- Mg14TiVO16 in P4/mmm: r²SCAN+U ρ 3.80 g cm⁻³
- orthorhombic Bi2CuMnSe5 in Cmc21, No. 36: HSE06 calculated VBM–CBM gap 0.00 eV
- monoclinic Co3RhAs4 in Pm, No. 6: r²SCAN rigidity modulus 80.7 GPa, modulus of elasticity 208 GPa, ν 0.29, ρ 8.67 g cm⁻³, incompressibility K 160 GPa, AU 0.17
- Sc4Cu2AuZn in R-3m: r²SCAN N(EF) with SOC 0.68 per eV per atom
- La3Mg2Zn in P4/mmm: r²SCAN imaginary part of the interband dielectric function at 0.5 eV 57, imaginary part of the interband dielectric function at 0.75 eV 35, imaginary part of the interband dielectric function at 1 eV 40, imaginary part of the interband dielectric function at 1.25 eV 34, imaginary part of the interband dielectric function at 1.5 eV 27, imaginary part of the interband dielectric function at 2 eV 19
- tetragonal TlBr2 in I41/a, No. 88: r²SCAN+rVV10 electron eff. mass (ab plane) 0.71 m₀, me* along c 1.3 m₀
- rhombohedral CeAu3Al7 in R-3c, No. 167: r²SCAN average volume per atom 18.3 Å³/atom; vs experiment: volume 18.19 Å³/atom (diffraction)
- Mg2CdTe3 in Cc: r²SCAN+rVV10 rigidity modulus 13.2 GPa, modulus of elasticity 35.7 GPa, ν 0.35, ρ 4.46 g cm⁻³, incompressibility K 39.8 GPa, AU 1.0
- rhombohedral Ni5V(PO4)6 in R3, No. 146: r²SCAN+U maximum spin moment within an atomic sphere 1.83 μB
- monoclinic La4Pt2Ga5 in P2/m, No. 10: r²SCAN imaginary part of the interband dielectric function at 0.5 eV 97, imaginary part of the interband dielectric function at 0.75 eV 61, imaginary part of the interband dielectric function at 1 eV 41, imaginary part of the interband dielectric function at 1.25 eV 31, imaginary part of the interband dielectric function at 1.5 eV 24, imaginary part of the interband dielectric function at 2 eV 15
- monoclinic CsBaTaS4 in P21/m, No. 11: r²SCAN+rVV10 average volume per atom 32.3 Å³/atom
- 6H-BaCrO3: r²SCAN+U spin polarization P at the Fermi energy -100 %
- tetragonal MnCuAl in P4/nmm, No. 129: r²SCAN intraband plasma frequency 4.41 eV, rms Fermi velocity ⟨v_F²⟩^(1/2) 5.20 ×10⁵ m/s, electrical resistivity times electron MFP 13.9 ×10⁻¹⁶ Ω m², smallest principal plasma frequency 3.47 eV, maximum Drude plasma frequency 4.82 eV, product of resistivity and electron mean free path along the most favourable axis 12.0 ×10⁻¹⁶ Ω m²
- CuNb2Se4S2 in C2/m: r²SCAN+rVV10 per-atom electron population of the occupied Cu(3d) states 9.5, occupied Cu 3d band center relative to the Fermi level -3.71 eV, per-atom electron population of the occupied Nb(4d) states 4.0, per-atom electron population of the occupied Se(4p) states 4.3, occupied Se 4p band center relative to the Fermi level -3.18 eV, per-atom electron population of the occupied S(3p) states 4.4
- rhombohedral KSb2O4H2Te2 in R-3, No. 148: r²SCAN average volume per atom 19.2 Å³/atom
- Cr3FeP4 in Pm: r²SCAN Fe magnetic moment 0.10 μB
- trigonal Mn2RhTe6 in P-31m, No. 162: r²SCAN+rVV10 average volume per atom 25.7 Å³/atom
- rhombohedral Ba2Pd6InB in R-3m, No. 166: r²SCAN mean interband ε″ (800–2500 nm) 25
- monoclinic Pt3BBi in C2/m, No. 12: r²SCAN intraband plasma frequency 4.26 eV, rms Fermi velocity ⟨v_F²⟩^(1/2) 5.17 ×10⁵ m/s, electrical resistivity times electron MFP 14.9 ×10⁻¹⁶ Ω m², smallest principal plasma frequency 3.96 eV, maximum Drude plasma frequency 4.71 eV, product of resistivity and electron mean free path along the most favourable axis 12.5 ×10⁻¹⁶ Ω m²
- monoclinic Rb2ZnAsH in P21/m, No. 11: r²SCAN+rVV10 shifted to the HSE06 gap principal refractive index at 589 nm (axis inclined 3° to c) 2.31, refractive index n for 589 nm light polarised nearly normal to the b–c plane 2.46, b-axis refractive index at 589 nm 3.16
- orthorhombic Rh2ZnIn2 in Immm, No. 71: r²SCAN imaginary part of the interband dielectric function at 0.5 eV 37, imaginary part of the interband dielectric function at 0.75 eV 24, imaginary part of the interband dielectric function at 1 eV 27, imaginary part of the interband dielectric function at 1.25 eV 20, imaginary part of the interband dielectric function at 1.5 eV 18, imaginary part of the interband dielectric function at 2 eV 14
- tetragonal EuGa2Al2 in I4/mmm, No. 139: r²SCAN unscreened Drude plasma frequency ħω_p 3.88 eV, lowest unscreened intraband plasma energy over electric-field directions 3.10 eV, ħω of the lowest plasmon 13.87 eV, solar absorptivity of the opaque material 42 %, fraction of daylight transmitted by a 10-nm-thick film 17 %, hyperbolic window width 0.00 eV
- monoclinic TmScIn2Te4 in P2/m, No. 10: r²SCAN+rVV10 distance between the nearest scandium and tellurium atoms 2.96 Å, distance between the nearest thulium and tellurium atoms 3.03 Å, distance between the nearest indium and tellurium atoms 3.32 Å
- IBrCl2 in P-1: r²SCAN with spin–orbit coupling valence-band spin splitting 0.00 meV, valence-band spin-splitting constant 0.00 eV Å, conduction-band spin splitting 0.00 meV, SOC-induced spin-splitting parameter α (conduction band) 0.00 eV Å